Within r2SCAN meta-GGA, Sr3CoNbN4 (P21/c) is found to have an E_form of -1.0 eV atom⁻¹. tetragonal Si3S4 (I-4m2, tetragonal) was studied in r2SCAN+rVV10, where its mean atomic volume equals 21 Å3/atom. Within r2SCAN meta-GGA, inverse spinel magnesium gallium oxide (Imma, orthorhombic) is found to have an E_form of -2.4 eV atom⁻¹. tetragonal Mg12Ni3O16 (I4/mmm, tetragonal) was studied in r2SCAN+U, where its mean atomic volume equals 9 Å3/atom. SrFeZnGeAs (P4/nmm) was studied in r2SCAN meta-GGA, where its mean atomic volume equals 21 Å3/atom. Within r2SCAN meta-GGA, Li3NbO3 (Pmn21) (no spin) is found to have a mean atomic volume of 9 Å3/atom. Within r2SCAN+rVV10, triclinic AuTaSbS5 (P-1, triclinic) is found to have a mean atomic volume of 23 Å3/atom. Within a photovoltaic cell's simulation (drift-diffusion, with HSE06's gap and AMSET on r2SCAN's bands), rhombohedral Sr4PbTe4Se (R3m, rhombohedral) (light: 520, lifetime: 1, gap: HSE06, bands: semilocal) is found to have a power conversion efficiency under 520 nm laser illumination of 46.4 %, an open-circuit voltage under 520 nm laser illumination of 1.34 V, a J_sc/P_in (520 nm laser) of 404 mA/W and a fill factor under 520 nm laser illumination of 86 %. Within r2SCAN meta-GGA, hexagonal SrScZrN3 (P63mc, hexagonal) is found to have a total magnetic moment per atom of 0.0 μ_B/atom. Within r2SCAN+rVV10, tetragonal PtGa2SiS6 (P-4, tetragonal) is found to have a mass per unit volume of 4.33 g cm⁻³, an energy relative to competing phases of 57 meV atom⁻¹ and a cohesive energy per atom of 4.23 eV atom⁻¹. Within r2SCAN+rVV10, rhombohedral Bi4Fe2O9 (R3, rhombohedral) is found to have a mass per unit volume of 8.02 g cm⁻³, an energy relative to competing phases of 87 meV atom⁻¹ and a cohesive energy per atom of 4.43 eV atom⁻¹. tetragonal MgMn3GeSe2 (P4/nmm, tetragonal) was studied in r2SCAN meta-GGA, where its computed band gap E_g equals 0.6 eV. CoSbF6 (P3) was studied in r2SCAN+U+rVV10, where its E_form equals -2.4 eV atom⁻¹. orthorhombic gallium monoselenide (Iba2, orthorhombic) was studied in vdW-DF-cx, where its mean atomic volume equals 22 Å3/atom. When GaSe (P63/mmc) is measured, the volume is 24.13 Å³/atom (diffraction). Within r2SCAN meta-GGA, triclinic InIrO (P-1, triclinic) is found to have a mean atomic volume of 15 Å3/atom. Within HSE06 hybrid DFT, Ge3N4 (Fddd) is found to have a computed band gap E_g of 3.3 eV. Within r2SCAN meta-GGA, monoclinic Co2RuBe3 (C2/m, monoclinic) is found to have an E_form of -0.2 eV atom⁻¹. Within r2SCAN meta-GGA, the (111) surface of Fr2CsScF6 (Fm-3m) is found to have a VBM depth below vacuum of 6.1 eV. CoGeS3 (P42/mnm) was studied in r2SCAN meta-GGA, where its mass per unit volume equals 3.43 g cm⁻³, its energy relative to competing phases equals 26 meV atom⁻¹ and its cohesive energy per atom equals 3.93 eV atom⁻¹. triclinic InNbTe3 (P-1, triclinic) was studied in r2SCAN+rVV10 (remark: the magnetic order is undecided), where its total magnetic moment per atom equals 0.0 μ_B/atom. Within r2SCAN+rVV10, orthorhombic diantimony trisulfide (Pmmn, orthorhombic) (treated as non-magnetic) is found to have an E_form of -0.3 eV atom⁻¹. As measured, Sb2S3 (stibnite, Pnma) has a formation enthalpy of -151.4 kJ/mol (298.15 K). Within r2SCAN meta-GGA, cubic Li2CdGe (Fm-3m, cubic) is found to have a modulus of rigidity of 17 GPa and an E of 45 GPa. Ba6SrI14 (R-3) was studied in r2SCAN meta-GGA, where its mean atomic volume equals 47 Å3/atom. tetragonal BaSrTc2O6 (P4/mmm, tetragonal) was studied in HSE06 hybrid DFT, where its mean atomic volume equals 13 Å3/atom.